MACE-MPA-0 (machine-learned potential) gives Cs₃Sr (Pm3̄m) (remark: without LO-TO splitting) an ω_max(Γ) of 57 cm-1.

Tersoff (force field) predicts that Si₅C₃ (P4̄3m) ((001) plane strained biaxially by -1.5%) (remark: without LO-TO splitting) has an ω_max(Γ) of 1776 cm-1.

rev-vdW-DF2 gives B₂NP (P6̄m2) (remark: without LO-TO splitting) an ω_max(Γ) of 1338 cm-1.

RPBE gives PtNiAl₄ (I422) (remark: without LO-TO splitting) an ω_max(Γ) of 349 cm-1.

RPBE predicts that VB (Fm-3m) (remark: without LO-TO splitting) has an ω_max(Γ) of 620 cm-1.

PET-MAD-S 1.6 (machine-learned potential) predicts that Ca₂Pb₃Si₃ (P4̄m2) (remark: without LO-TO splitting) has an ω_max(Γ) of 212 cm-1.

SevenNet-0 (machine-learned potential) predicts that CaHgOS (P63mc) (+1.6% biaxial strain in the (0001) plane, other dimensions held) (remark: without LO-TO splitting) has an ω_max(Γ) of 451 cm-1.

DFT (PBE) predicts that SnSiO4 (I-4) (remark: without LO-TO splitting) has an ω_max(Γ) of 920 cm-1.

PET-OMat-S (machine-learned potential) predicts that Li2PbHfSe4 (Pmm2) (remark: without LO-TO splitting) has an ω_max(Γ) of 263 cm-1.

When Si0.75Ge0.25 (diamond-type random alloy, Fd-3m) is measured, the highest zone-centre phonon is 502 cm⁻¹ (film, 300 K, Raman scattering). DFT-LDA predicts that GeSi₃ (R3m) ((0001) plane strained biaxially by -0.75%) (remark: without LO-TO splitting) has an ω_max(Γ) of 510 cm-1.

r²SCAN+rVV10 gives Sn₂SSe (Pmn2₁) (remark: without LO-TO splitting) an ω_max(Γ) of 265 cm-1.

Experimentally, unstrained HfSiO4 (I41/amd) has a highest zone-centre phonon of 1022 cm⁻¹ (powder, Raman spectroscopy). DFT (PBEsol) predicts that hafnium orthosilicate (I4̄m2) (in the HfTiO₄ lattice) (remark: without LO-TO splitting) has an ω_max(Γ) of 677 cm-1.

SevenNet-0 (machine-learned potential) gives HfTa₃C₄ (Pm3̄m) ((111) plane strained biaxially by +3%) (remark: without LO-TO splitting) an ω_max(Γ) of 554 cm-1.

SevenNet-0 (machine-learned potential) gives Co₂Ni₃Cu₃ (P4mm) (remark: without LO-TO splitting) an ω_max(Γ) of 254 cm-1.

Experiment gives ScN (Fm-3m) a highest zone-centre phonon of 340.7 cm⁻¹ (film, spectroscopic ellipsometry). r2SCAN meta-GGA gives scandium mononitride (F4̄3m) (in the GaN lattice) (remark: without LO-TO splitting) an ω_max(Γ) of 710 cm-1.

EAM (force field) gives PtAgCuTa (Pmmm) (remark: without LO-TO splitting) an ω_max(Γ) of 203 cm-1.